Computed values

half-Heusler ZrNiGe by DFT (PBEsol) => volume 16.4 Å³ per atom
Se1 Zn1, (111)-plane biaxial strain: -2% by PET-OMat-S+D3(BJ) (machine-learned potential) => volume 22.1 Å³ per atom [experiment: unstrained Se1 Zn1 (F-43m): volume = 22.55 Å³/atom (diffraction)]
Ir, (001)-plane biaxial strain: -3% by r2SCAN meta-GGA => volume 13.7 Å³ per atom [experiment: unstrained Ir (Fm-3m): volume = 14.15 Å³/atom (diffraction)]
Cl1 Na1 by SevenNet-0+D3(BJ) (machine-learned potential) => volume 21.7 Å³ per atom [experiment: volume = 22.19 Å³/atom (diffraction)]
Sc2GaN3 (P-3m1) by DFT (PBE) => volume 10.9 Å³ per atom
half-Heusler LiAlSi, at a pressure of 2.5 GPa by rSCAN => volume 16.7 Å³ per atom [experiment: LiAlSi (F-43m) at ambient pressure: volume = 17.38 Å³/atom (diffraction)]
B2 NiZn by r2SCAN meta-GGA => volume 11.6 Å³ per atom [experiment: volume = 12.30 Å³/atom (diffraction)]
perovskite-type Sc$_{3}$InB by DFT (PBEsol) => volume 19.9 Å³ per atom [experiment: volume = 18.96 Å³/atom (diffraction)]